First-principles data

Sr2CaAsPO8 (R3m) by MACE-MPA-0 (machine-learned potential) -> heat of formation -2.7 eV atom⁻¹
Ca<sub>2</sub>CrSbO<sub>6</sub> (C2/m, monoclinic), up-up-down magnetic order by DFT-r2SCAN -> highest spin moment of any atom 2.810 μ_B, relative energy (ferromagnetic start = 0) 4.682 meV per Cr atom [experimental value: Ca2CrSbO6 (P21/c): ordered moment = 2.6 μB (for Cr, low-temperature neutron powder diffraction)]
ZrI<sub>2</sub> (zirconium diiodide) (P-3m1, trigonal) by RPA@r2SCAN -> heat of formation -1.0 eV atom⁻¹ [experimental value: ZrI2 (phase not stated): formation enthalpy = -259 kJ/mol (298 K)]
Hf<sub>2</sub>Ti<sub>2</sub>PdCu (Cmmm, orthorhombic), (001) biaxial strain, ε = -2.4% by DFT-r2SCAN -> calculated energy gap 0.0 eV
Bi<sub>2</sub>O<sub>2</sub>Se (bismuth oxyselenide) (I4/mmm, tetragonal), uniaxial strain ∥ [100]: -1.5% by DFT-PBEsol -> mean atomic volume 18 A^3/atom [experimental value: unstrained Bi2O2Se (I4/mmm): volume = 18.49 Å³/atom (diffraction)]
Sr<sub>4</sub>Hf<sub>3</sub>RuO<sub>12</sub> (P4/mmm, tetragonal) by SevenNet-0 (machine-learned potential) -> mean atomic volume 14 A^3/atom
ordered Cd<sub>0.75</sub>Hg<sub>0.25</sub>S (Pmm2, orthorhombic) by DFT-HSE06 -> heat of formation -0.6 eV atom⁻¹
Cu<sub>2</sub>ZnSnSe<sub>2</sub>Te<sub>2</sub> (C2, monoclinic) by PET-MAD-S 1.6 (machine-learned potential) -> heat of formation -0.4 eV atom⁻¹